CsTaCl6 (C2/m) was studied in r2SCAN (remark: doubtful), where its electron effective mass equals 1.74 m_e.

Within HSE12, Sr2Pt3ZnGe4 (P-4m2) is found to have a volume of 19.7 Å³/atom.

Within rSCAN, Pb2LiCuS2F2 (P-4m2, #115) is found to have a volume of 16.9 Å³/atom.

InBi (indium monobismuthide) (I4/m, #87) was studied in PBEsol, where its volume equals 29.4 Å³/atom. As measured, InBi (P4/nmm) has a volume of 29.88 Å³/atom (diffraction).